Calculated properties

CoNi2Cu2 [R3m], (0001) biaxial strain, ε = -1%
functional: DFT (PBE)
net magnetic moment μ: 0.46 Bohr magnetons per atom

RuIr [P4/mmm]
functional: DFT (PBE)
heat of formation: -0.02 eV atom⁻¹

Sc5InN6 [P2/m], (001) biaxial strain, ε = +0.8%
functional: MACE-MPA-0 (machine-learned potential)
strain energy per atom: 2.090 meV atom⁻¹
average in-plane stress (tensile positive): 3.529 GPa

Mn3Co2Ni [P4/mmm]
functional: DFT (PBE)
computed band gap: 0.00 eV

AuBi2Sb2 [Aea2]
functional: r2SCAN meta-GGA
atomic volume: 28.8 Å^3/atom

NbWS2Se2, sheet, strained -1.6% along both in-plane axes
functional: revPBE
remark: doubtful
workfunction: 5.27 eV

In3Al3NSb5 [P3m1]
functional: PET-MAD-S 1.6 (machine-learned potential)
remark: without LO-TO splitting
highest-frequency Γ mode without LO–TO splitting: 544 cm^-1

SnSi3C4 [P-43m], -3.6% uniaxial strain parallel to [111]
functional: GW (G₀W₀@PBE)
computed min. direct gap: 2.298 eV

Ga2InAlP4 [P3m1], P3m1 configuration, 20% heteroatomic pairs
functional: PET-OMat-S (machine-learned potential)
total energy with respect to the P3m1 configuration with 40% unlike-atom pairs: -1.880 meV atom⁻¹

fluorite-type CoSi2 [Fm-3m], at 4 GPa
functional: r2SCAN meta-GGA
remark: doubtful: it includes the strain energy of another functional's geometry
enthalpy with the P-3m1 phase taken as zero: -380.9 meV atom⁻¹

PbHfO3 [Amm2], (100) biaxial strain, ε = +1.2%
functional: r2SCAN meta-GGA
computed min. direct gap: 3.394 eV
expt.: unstrained PbHfO3 (perovskite, Pbam): band gap 3.4 eV (optical measurement)

ReMoTe4, sheet
functional: WC
mean density of states in a window of roughly ±0.2 eV centred on EF: 0.370 states/eV per atom

HfSnO4 [Pmma], (100) biaxial strain, ε = -1.5%
functional: DFT (PBEsol)
average electron effective mass: 0.80 mₑ

LiCu4PAs2 [P4/mmm], at 4 GPa
functional: optB86b-vdW
computed band gap: 0.00 eV

WMoRu2Co4 [Amm2], (001) biaxial strain, ε = +2%
functional: PET-OMat-S (machine-learned potential)
strain energy per atom: 15.20 meV atom⁻¹
average in-plane stress (tensile positive): 9.328 GPa

TaTiRu2Co2 [Imm2], (010) biaxial strain, ε = -1.5%
functional: r2SCAN meta-GGA
atomic volume: 13.5 Å^3/atom

Sr2TiRuO6 [P4/mbm], +2% biaxial strain in the (001) plane
functional: r2SCAN meta-GGA
net magnetic moment μ: 0.20 Bohr magnetons per atom

TaV3O8 [Amm2]
functional: DFT (PBEsol)
heat of formation: -2.45 eV atom⁻¹

lead-tin yellow type I (Pb2SnO4) [P42/mbc], at 6 GPa
functional: DFT (PBE)
unit-cell edge length a: 8.592 Å
length of lattice vector c: 6.336 Å
ρ_calc: 8.480 g cm⁻³
mean NN distance: 2.116 Å
smallest first-neighbour distance of lead: 2.216 Å
maximum first-shell Pb–neighbour separation r_max: 2.309 Å
expt.: Pb2SnO4 (tetragonal description, ambient phase, P42/mbc) at ambient pressure: a = 8.728, c = 6.297 Å (single crystal, single-crystal X-ray diffraction)

Sc2Ge2Se5 [P-3m1]
functional: GW (G₀W₀@PBE)
computed band gap: 1.09 eV

Re [P63/mmc], +1% uniaxial strain along [0001]
functional: PET-MAD-S 1.6 (machine-learned potential)
atomic volume: 14.8 Å^3/atom

A15 Mo3Ir, (110) biaxial strain, ε = -0.75%
functional: PET-OMat-S (machine-learned potential)
atomic volume: 15.4 Å^3/atom

In3Ga [Cmmm], at 2 GPa
functional: DFT (PBEsol)
remark: without LO-TO splitting
highest-frequency Γ mode without LO–TO splitting: 137 cm^-1

LiCaSn [P-6m2]
functional: PET-OMat-S (machine-learned potential)
atomic volume: 25.3 Å^3/atom

anatase TiO2, (110) biaxial strain, ε = -2%
functional: r2SCAN+rVV10
remark: doubtful
harmonic average of the effective mass of holes over crystal directions: 1.408 mₑ
expt.: unstrained TiO2 (anatase, I41/amd): hole mass 0.8 m_e

alpha-Fe, (111) biaxial strain, ε = +3%
functional: DFT-LDA
net magnetic moment μ: 2.27 Bohr magnetons per atom
expt.: unstrained Fe (Im-3m): saturation moment per atom 2.22 μB (from saturation magnetisation)

matlockite-type CaFCl
functional: DFT (PBE)
remark: doubtful
harmonic average of the effective mass of holes over crystal directions: 6.353 mₑ

BiFeO3 [R3m], keeping the BiRuO3 lattice
functional: DFT (PBE)
highest spin magnetic moment among all atomic sites: 3.450 μB
expt.: unstrained BiFeO3 (perovskite, R3c): ordered moment 3.7 μB (for Fe, neutron diffraction)

Nb2Ru3Co3 [P-4m2]
functional: MACE-MPA-0 (machine-learned potential)
atomic volume: 13.7 Å^3/atom

Ba2ZrTiO6 [P4mm], +2% uniaxial strain parallel to [100]
functional: HSE03
computed band gap: 3.73 eV
expt.: unstrained Ba2ZrTiO6 (alloy, Pm-3m): band gap 3.3 eV (diffuse reflectance)

Pb3P2As4Cl4 [P3m1], at 4 GPa
functional: rev-vdW-DF2
unit-cell edge length a: 6.191 Å
length of lattice vector c: 9.187 Å
ρ_calc: 6.127 g cm⁻³
mean NN distance: 2.405 Å
smallest first-neighbour distance of chlorine: 2.147 Å
maximum first-shell Cl–neighbour separation r_max: 2.595 Å

4H-BaSrMn2O6
functional: DFT (PBEsol)
remark: not the ground state
net magnetic moment μ: 0.60 Bohr magnetons per atom